| crystal | symmetry | case | expt. | method | mean atomic volume [Å³ per atom] |
|---|---|---|---|---|---|
| VTi2C2 | C2/c, #15 | - | - | r2SCAN | 11.5 |
| ZrPd2S4 | I41/a, #88 | - | - | r2SCAN | 18.1 |
| VTaC2 | P63/mmc, #194 | - | - | r2SCAN | 10.0 |
| CrK3F6 | Fm-3m, #225 | - | - | r²SCAN+U | 16.6 |
| KNb3O6 | P6322 | - | - | r²SCAN+rVV10 | 15.2 |
| CuLi5S3 | Imm2, #44 | - | - | r2SCAN | 14.9 |
| Hf2GeO6 | C2/c | - | - | PBE | 11.1 |
| N2IO6Br | C2 | - | - | r²SCAN+D4 | 18.8 |
| PtCa2Ge3 | P6/mmm, #191 | - | volume = 21.75 Å³/atom (diffraction) | r2SCAN | 21.8 |
| CsSbTeO6 | Imma, #74 | - | - | PBEsol | 15.0 |
| Sn4Ge3As2Te7 | Cm, #8 | - | - | r²SCAN+rVV10 | 29.0 |
| Ni2Ti7Sb8 | Cm, #8 | - | - | r2SCAN | 20.7 |
| Ni2RhAl3 | P-3m1 | - | - | r2SCAN | 12.3 |
| MoTiN2 | P63/mmc, #194 | spin polarization neglected | - | r2SCAN | 9.8 |
| ZnMnO4H2 | Pm, #6 | - | - | r²SCAN+rVV10 | 8.7 |
| Li3VO4 | Pmn21 | - | volume = 10.65 Å³/atom (diffraction) | r2SCAN | 10.5 |